compound; space group; system; method; result; experiment
HgZnSe2; #156; -; LAK; hole mass (harmonic mean over directions) 0.134 m_e; -
blue gold (AuIn2); -; -; LDA; formation energy -0.30 eV per atom; formation enthalpy -18 kcal/mol (298.15 K)
CdZn4O5; R3m; -; PBE; volume 13.2 Å³ per atom; -
ZnSiO3; Ibam; +1% uniaxial strain along [010], other dimensions held; LDA; hole mass (harmonic mean over directions) 1.681 m_e; -
Cr4Sn2CN; P-3m1; -; PBE; calculated band gap 0.00 eV; -
LaPd2Ge2; I4/mmm; -; PBE; volume 19.8 Å³ per atom; -
InSe; -; atomically thin sheet, uniaxial strain of -1.6% in the sheet plane, transverse to the shortest primitive vector; PBEsol; calculated smallest direct gap 1.847 eV; -
InTaSe4; #187; at p = 2 GPa; r2SCAN+D3(BJ); "lattice constant a 3.522 Å; lattice constant c 12.57 Å; density 7.520 g/cm³; mean distance to the nearest neighbour 2.658 Å; shortest distance from Se to its first shell of neighbours 2.610 Å; longest distance from Se to its first shell of neighbours 2.705 Å"; -
Ba2ZrHfO6; #225; -; PBEsol; mean electron effective mass 0.48 electron masses; -
Fe2CoPt3Ni2; #65; -; WC; "density of states within about 0.2 eV of the Fermi level 0.685 states/eV per atom; spin polarisation near the Fermi level -38.25 %; largest spin moment on one atom 2.989 μB"; -
Zn4SSeTe2; #6; -; PBE; "lattice constant a 7.216 Å; lattice constant b 4.172 Å; lattice constant c 7.221 Å; density 5.086 g/cm³; mean distance to the nearest neighbour 2.473 Å; β of the conventional cell 109.5 °"; -
Cd2SSe; P-4m2; +3% biaxial strain in the (001) plane; PBEsol; volume 26.8 Å³ per atom; -
RhPtCu6; #187; -; PET-OMat-S (machine-learned potential); formation energy -0.04 eV per atom; -
InAlN2; R-3m; -; HSE06; calculated band gap 3.12 eV; Al0.5In0.5N (alloy, wurtzite, P63mc): optical gap 2.56 eV (film, sputtered on sapphire, degenerate n-type 10^20-10^21 cm-3, Burstein-Moss shifted)
In3GaSe3S; #156; +2.4% (0001) biaxial strain; r2SCAN+rVV10; calculated band gap 0.42 eV; -
ScIrAs; P-62m; -; PET-MAD-S 1.6 (machine-learned potential); "elastic constant C44 56.48 GPa; Poisson's ratio (Hill average) 0.316; longitudinal speed of sound in a polycrystal 4.792 km/s; transverse speed of sound in a polycrystal 2.487 km/s; elastic Debye temperature 326.2 K"; -
Sn2CGe; #186; -1% (0001) biaxial strain; optB86b-vdW; density of states within about 0.2 eV of the Fermi level 0.246 states/eV per atom; -
cubic CsCdCl3; -; -; PBEsol; "lattice constant a 5.209 Å; density 4.132 g/cm³; mean distance to the nearest neighbour 2.820 Å; shortest distance from Cl to its first shell of neighbours 2.604 Å; longest distance from Cl to its first shell of neighbours 2.604 Å"; "a = 5.2 Å (diffraction); CsCdCl3 (P63/mmc): density 3.96 g/cm³ (single crystal, measured density)"
HfZrTi2O8; #6; +1% [001] uniaxial strain; RPBE; calculated band gap 3.36 eV; -
CdPbSe2; #115; -; PBEsol; hole mass (harmonic mean over directions) 0.642 m_e; -
β-ThAs2; -; -; PBEsol; volume 23.3 Å³ per atom; volume 23.86 Å³/atom (diffraction)
Al4PAs3; #38; -; LDA; calculated smallest direct gap 1.479 eV; -
Cu6AlSn; #25; -; SevenNet-0 (machine-learned potential); bulk modulus 119 GPa; -
HgS; #36; -; LDA; volume 25.1 Å³ per atom; HgS (F-43m): volume 25.05 Å³/atom (diffraction)